compound & symmetry & method & remark & formation energy from the elements [eV/atom] & observed \\
\hline
rhombohedral Sn2NiPtHf2 & R3m & DFT-PBEsol & - & -0.8 & - \\
NiSi & Pmmn & DFT-PBE & - & -0.5 & NiSi (Pnma): formation enthalpy = -86.3 kJ/mol \\
trigonal NbTaN2 & P-3m1 & DFT-PBEsol & - & -1.3 & - \\
orthorhombic PSe2F & Amm2 & DFT-PBE & - & -0.4 & - \\
rhombohedral Mg2Cd6S3Se5 & R3m & DFT-PBEsol & - & -0.7 & - \\
rhombohedral Ge2SnTiO6 & R3m & DFT-PBEsol & - & -1.8 & - \\
rhombohedral Fe11KO17 & R3m & PBE+U & - & -1.7 & - \\
tetragonal TiZrSr2O6 & P4/mmm & SevenNet-l3i5 (machine-learned potential) & - & -3.2 & - \\
tetragonal SnGeO4 & I-4m2 & revTPSS & doubtful: it includes the strain energy of another functional's geometry & -1.6 & - \\
orthorhombic VTi2CN2 & Imm2 & PET-MAD-S 1.6 (machine-learned potential) & - & -1.5 & - \\
tetragonal ZrHfCa2O6 & P4/mmm & SCAN & doubtful: it includes the strain energy of another functional's geometry & -3.5 & - \\
orthorhombic InGaAsSb & Pmm2 & WC & doubtful: it includes the strain energy of another functional's geometry & -0.1 & - \\
rhombohedral Co4FeAgO8 & R3m & PBE+U & - & -1.2 & - \\
monoclinic InPt2Sb & P2_1/m & DFT (r2SCAN) & doubtful: it includes the strain energy of another functional's geometry & -0.4 & - \\
rock-salt potassium bromide & - & DFT-PBEsol & - & -1.9 & formation enthalpy = -393.9 kJ/mol (compiled standard enthalpy) \\
tetragonal NbK3O8 & I-42m & DFT (LDA) & doubtful: it includes the strain energy of another functional's geometry & -1.7 & - \\